DFT results

Crystal  Symmetry  Case  Theory  Remark  Result  experiment
ordered Sn0.5Ge0.5Sc2S4  R3m  on the lattice of SnGeSc4Se8  HSE06  -  mean distance to the nearest neighbour 2.580 Å; mean distance from the S site to its 4 nearest neighbours 2.737 Å  -
SiSe2  P-3m1  -1% uniaxial strain along [11-20]  r²SCAN+D3(BJ)  -  volume 21.3 Å³/atom  unstrained SiSe2 (Ibam): volume 28.28 Å³/atom (diffraction)
Y2Pt2O5  P4_2/m  -  LDA+U  -  hole mass (harmonic mean over directions) 3.925 m_e  -
Ca3Y  Cmmm  -  PBEsol  -  theoretical band gap 0.00 eV  -
ScCa2TaO6  Fm-3m  -  HSE06  doubtful  hole mass (harmonic mean over directions) 1.230 m_e  -
Co2PtPd  Pmmm  -  PET-OMat-S (machine-learned potential)  without LO-TO splitting  highest zone-center phonon frequency 213 cm-1  -
CrGaF6  R-3  -  PBEsol+DMFT  -  largest lasting moment of a d shell in the paramagnet 2.945 μB; largest instantaneous moment of a d shell 3.025 μB  -
Cs2CuSnTeSe3  Cm  -  PBEsol  -  density of states within about 0.2 eV of the Fermi level 0.616 states/eV per atom; spin polarisation near the Fermi level -23.01 %; largest spin moment on one atom 0.201 μB  -
Co3CuNi4  P2/m  -  r2SCAN  doubtful: it includes the strain energy of another functional's geometry  formation energy 0.04 eV/atom  -
MnNi5  P-62m  -  HSE06  -  net magnetic moment 1.33 μB/atom  -
MgZn2Cl6  C2/m  -  HSE06  -  theoretical band gap 5.94 eV  -
MnZnCu2Te4  P-42m  -  r2SCAN  not the ground state  density 6.072 g/cm³; mean distance to the nearest neighbour 2.609 Å; lattice constant a 5.762 Å; lattice constant c 6.243 Å; mean distance from the Zn site to its 4 nearest neighbours 2.665 Å  -
Sc4Co2NiZn  R-3m  -  PBEsol  -  elastic constant C33 180.9 GPa; elastic constant C44 48.34 GPa; Poisson's ratio (Hill average) 0.318; longitudinal speed of sound in a polycrystal 5.627 km/s; transverse speed of sound in a polycrystal 2.906 km/s; elastic Debye temperature 388.6 K  -
C15H26O3S  P1  at 1.5 GPa  sX-LDA  -  theoretical smallest direct gap 5.563 eV  -
ordered Ba0.5Ca1.5Rh3Cu  R3m  -2.4% uniaxial strain along [0001]  HSE06  -  volume 17.8 Å³/atom  -
In3B2Sb3P2  C2/m  -  PBEsol  doubtful  density of states within about 0.2 eV of the Fermi level 0.444 states/eV per atom  -